| Compound | Space group | Case | observed | Functional | Remark | Result |
|---|---|---|---|---|---|---|
| Ba2Pt3CuSn4 | P-4m2 | - | - | PET-OMat-S (machine-learned potential) | without LO-TO splitting | top optical phonon 161 cm-1 |
| In2Fe | Fddd | - | - | optB88-vdW | not the ground state | net moment 0.63 μB/atom |
| Zn3SeTe2 | C222 | (001) biaxial strain, ε = +1.5% | - | AM05 | doubtful: the gap is so narrow that the bands may be crossed or inverted | computed smallest direct gap 0.072 eV |
| AuPd2Sr4 | R-3m | - | - | PET-OMAD-S (machine-learned potential) | - | elastic constant C44 20.43 GPa; Poisson's ratio (Hill average) 0.296; longitudinal speed of sound in a polycrystal 3.022 km/s; transverse speed of sound in a polycrystal 1.627 km/s; elastic Debye temperature 176.1 K |
| Mn2TaB4 | Immm | - | - | WC | - | density of states within about 0.2 eV of the Fermi level 0.351 states/eV per atom; spin polarisation near the Fermi level -14.21 %; largest spin moment on one atom 1.853 μB |
| ZnHg2Cd3Te6 | Cm | (001) biaxial strain, ε = -3% | - | Stillinger-Weber (force field) | - | volume 31.8 Å³/atom |
| Hf2Zr5C3N4 | R3m | - | - | r2SCAN | - | density of states within about 0.4 eV of the Fermi level 0.233 states/eV per atom |
| ZrCdN2 | I4_1/amd | - | - | BEEF-vdW | - | volume 13.3 Å³/atom |
| NbRb3O4 | I-42m | (100) biaxial strain, ε = +4.5% | - | DD-r²SCANH | - | computed band gap 6.64 eV |
| Sn3Au6In2Sr4Ge5 | Fmm2 | - | - | r2SCAN | - | lattice constant a 8.905 Å; lattice constant b 9.038 Å; lattice constant c 23.32 Å; density 8.781 g/cm³; mean distance to the nearest neighbour 2.804 Å |
| Pb2FeTaO6 | Pmm2 | - | - | MACE-MPA-0 (machine-learned potential) | not the ground state; without LO-TO splitting | top optical phonon 667 cm-1 |
| C8H4As2 | P2_1/c | - | - | HSE06+D3 | - | density 1.837 g/cm³; mean distance to the nearest neighbour 1.258 Å; lattice constant a 4.495 Å; lattice constant b 9.714 Å; lattice constant c 11.20 Å; β of the conventional cell 112.5 ° |
| Ni5AlSe2 | I4/mmm | +2.25% biaxial strain in the (001) plane, other dimensions held | - | vdW-DF-cx | - | density of states within about 0.2 eV of the Fermi level 0.609 states/eV per atom |
| Sn2ZrTe6 | P-3m1 | - | - | LDA | - | computed band gap 0.00 eV |
| C6H6Cl6FeO9Ru2 | P-1 | external pressure of 1.5 GPa | C6H6Cl6FeO9Ru2 (P-1): a = 6.91, b = 11.773, c = 12.556 Å (single crystal, 120 K, single-crystal X-ray diffraction, on the paper's own axes) | r²SCAN+rVV10 | - | lattice constant a 6.478 Å; lattice constant b 11.48 Å; lattice constant c 12.14 Å; density 2.689 g/cm³; mean distance to the nearest neighbour 1.407 Å; shortest distance from H to its first shell of neighbours 0.976 Å |
| FeLuSi | P-62m | - | - | r²SCAN+SOC | - | density of states within about 0.2 eV of the Fermi level 0.709 states/eV per atom; largest spin moment on one atom 2.689 μB; largest orbital moment on one atom, in size 0.058 μB |
| Bi2Rb3Cs3 | P3m1 | - | - | HSE06 | - | computed smallest direct gap 0.456 eV |
| V2O5 (vanadia) | Pbam | - | V2O5 (Pmmn): smallest direct gap = 2.3 eV (powder, diffuse reflectance) | HSE06 | - | computed smallest direct gap 2.563 eV |
| Ni8Pt3Fe | P2/m | (100) biaxial strain, ε = +3% | - | EAM (force field) | - | energy relative to the unstrained cell 12.93 meV/atom; mean in-plane stress, positive in tension 5.382 GPa |
| Ga3Pu | Pm-3m | - | - | PET-OMat-S (machine-learned potential) | - | shear modulus (Hill average) 39.99 GPa; Young's modulus (Hill average) 99.31 GPa; highest zone-centre vibration of the computed cell 170.0 cm⁻¹; Poisson's ratio (Hill average) 0.241; longitudinal speed of sound in a polycrystal 3.497 km/s; transverse speed of sound in a polycrystal 2.041 km/s |
| LaLuO3 (lanthanum lutetium oxide) | P3m1 | uniaxially strained by +0.75% along [11-20] | LaLuO3 (Pnma): optical gap = 5.6 eV (at an unstated temperature, on a single crystal) | HSE06@PBE | - | computed smallest direct gap 6.288 eV |
| rhombohedral BiFeO3 | R3c | -2% biaxial strain in the (11-20) plane | - | HISS | - | mean electron mass 1.36 m_e |
| CH3N3O2Se | P-1 | (010) biaxial strain, ε = -0.8% | - | HSE06+D3 | - | lattice constant a 5.762 Å; lattice constant b 6.083 Å; lattice constant c 7.779 Å; density 2.328 g/cm³; mean distance to the nearest neighbour 1.267 Å; shortest distance from C to its first shell of neighbours 1.088 Å |
| MgCo2O3 | C2/m | - | - | r2SCAN | - | mean distance from the Co site to its 6 nearest neighbours 2.125 Å |
| SnLa2O2 | I4/mmm | - | - | HSE06 | - | density of states within about 0.2 eV of the Fermi level 0.222 states/eV per atom; shear modulus (Hill average) 34.00 GPa; Young's modulus (Hill average) 85.23 GPa; elastic constant C11 122.7 GPa; elastic constant C12 31.23 GPa; elastic constant C13 30.54 GPa |
| C10H16N2O2 | P-1 | - | - | rVV10 | - | computed smallest direct gap 3.071 eV |
| TiW2Al2 | P4/mbm | - | - | SevenNet-l3i5 (machine-learned potential) | doubtful: it relaxed to a cell whose proportions differ from the given one's by over 8% | volume 15.5 Å³/atom |
| Cd4Sn3S3Se4 | R3m | lattice fixed to that of Sn3Ge4S3Se4 | - | vdW-DF-cx | - | computed band gap 0.00 eV |
| Ni3Co4Fe3 | P3m1 | - | - | r2SCAN | - | volume 11.0 Å³/atom |
| W2Hf2SSe7 | P3m1 | - | - | HSE06 | doubtful: it includes the strain energy of another functional's geometry | energy of formation -0.86 eV/atom |
| MnNF | Pmn2_1 | external pressure of 2 GPa | - | r2SCAN | - | net moment 0.00 μB/atom |
| Si3Ge6C | R3m | - | - | GFN1-xTB (tight binding) | - | density of states within about 0.2 eV of the Fermi level 0.110 states/eV per atom |